Simulation summary

compound & symmetry & method & formation energy [eV/atom] & lab value \\
\hline
C15 ScIr2 & - & r²SCAN & -0.8 & formation enthalpy = -198.9 kJ/mol (powder, direct synthesis calorimetry) \\
LiCuSb & R-3m & r²SCAN & -0.3 & - \\